First-principles data

AgBiCl6Tl2 (Fm-3m, cubic) by PBE0@PBE → calculated lowest direct bandgap 3.981 eV
Hf3O8Sn (P-43m, cubic) by TM → calculated lowest direct bandgap 4.137 eV
MgCd3Te3Se (R3m) by PBEsol0 → calculated lowest direct bandgap 2.322 eV
2H β-CCuNS by MGGAC → calculated lowest direct bandgap 2.906 eV; vs experiment: CCuNS (rhombohedral beta-CCuNS, R3m): smallest direct gap = 3.84 eV (film, UV-vis absorption)